| Formula | Space group | System | Method | Remark | Result | observed |
|---|---|---|---|---|---|---|
| tetragonal CaCu2Si2 | I4/mmm | (101) face | r²SCAN | - | specific surface energy 1.29 J m⁻² | - |
| TbBiO2Cl2 | P4mm | - | HSE06 | 4f levels left out | calculated smallest valence-to-conduction band separation at the same k-point 4.04 eV; calculated SOC-corrected band gap 3.55 eV | - |
| rhombohedral HfNi3 | R-3m | - | r2SCAN+rVV10 | - | cell volume per atom 12.4 Å3/atom | - |
| merenskyite (palladium ditelluride) | - | - | optB86b-vdW | - | crystallographic density Dx 8.12 g/cm³; energy relative to competing phases -47 meV per atom; DOS at EF 0.50 per eV per atom | density = 8.29 g/cm³ (CdI2 type, polycrystal) |
| rhombohedral MgNi4O8 | R-3m | (0001) face | r2SCAN+U | with the H2O split | H2O adsorption energy (ΔE_ads) at a cationic metal or metalloid center -1.89 eV; cation-site adsorption energy of H2O relative to that of NH3 -0.12 eV | - |
| orthorhombic TlPb2Se3 | Immm | - | r2SCAN+rVV10 | - | magnetic moment per atom 0.00 Bohr magnetons per atom | - |
| MnMoN2 | Pbcm | - | r²SCAN | - | crystallographic density Dx 7.39 g/cm³; energy relative to competing phases 11 meV per atom; energy of cohesion 5.24 eV atom⁻¹ | - |
| orthorhombic BaYCuTe3 | Cmcm | - | HSE06 | - | Nv*K* for holes (HSE06) 0.9; minimum effective mass of holes over all directions at the HSE06 level 0.26 m_e; mh* in the heaviest direction (HSE06) 0.75 m_e; minimum same-k energy spacing between the topmost valence band and the next near the valence band maximum in HSE06 0.10 eV; assured hole complexity factor calculated with the HSE06 hybrid functional 0.9; assured DOS mass md* for holes from HSE06 0.36 m_e | - |
| orthorhombic Mo3MnB4 | Pmm2 | - | r²SCAN | - | G 202 GPa; Young's modulus 491 GPa | - |
| tetragonal Cu3GaS4 | I-42m | - | r2SCAN+rVV10 | 74% if the elements aren't told apart | percentage of total facet area from the dominant form in the equilibrium morphology 53 % | - |
| cubic LiPt3 | Pm-3m | - | r²SCAN | - | G 92 GPa; Young's modulus 240 GPa | - |
| Ca23AgHf4O32 | P2/m | - | r²SCAN | - | enthalpy of formation -3.24 eV atom⁻¹ | - |
| Tl3AgTe2 | P21/c | - | r2SCAN+rVV10 | - | cell volume per atom 30.7 Å3/atom | volume = 30.15 Å³/atom (diffraction) |
| orthorhombic AgZn3GaS5 | C2221 | - | r2SCAN+U, scaled to measurement | - | Eem(Mn²⁺) from r²SCAN+U 2.10 eV | - |
| tetragonal AgCuZnGeTe4 | I-4 | - | r2SCAN+rVV10 | - | crystallographic density Dx 5.99 g/cm³; energy relative to competing phases 24 meV per atom; energy of cohesion 3.04 eV atom⁻¹ | - |
| monoclinic SrLaMgRuO6 | P21 | - | r²SCAN | - | cell volume per atom 12.3 Å3/atom | - |
| xenotime-type scandium orthoarsenate | - | - | HSE06 | - | cell volume per atom 11.5 Å3/atom | - |
| cubic AcAlO3 | Pm-3m | - | r²SCAN | - | electronic part of the relative permittivity at the r²SCAN level 4.14 | - |
| monoclinic Sc8Sb4Te3 | C2/m | (010) face | r²SCAN | - | specific surface energy 0.49 J m⁻² | - |
| cubic ScW7Mo24 | Fm-3m | (331) face | r²SCAN | - | specific surface energy 3.27 J m⁻² | - |
| tetragonal Sr3Ti2O6 | I4/mmm | - | r2SCAN+rVV10 | - | magnetic moment per atom 0.00 Bohr magnetons per atom | - |
| Nb4InC3 | P63/mmc | - | r²SCAN | - | elongation of the equilibrium crystal habit 1; degree of flatness of the equilibrium particle shape 1.02; Wulff-shape surface energy Σγ_hkl A_hkl/ΣA_hkl 2.12 J m⁻²; E_form (5 nm NP) -0.397 eV atom⁻¹; sphericity (Wulff construction) 0.93 | - |
| monoclinic Ca2CuGe2 | C2/m | - | HSE06 | - | calculated band gap 0.00 eV | - |
| tetragonal Sc4Mg3Cu | P4/mmm | (001) face | r²SCAN | - | specific surface energy 1.02 J m⁻² | - |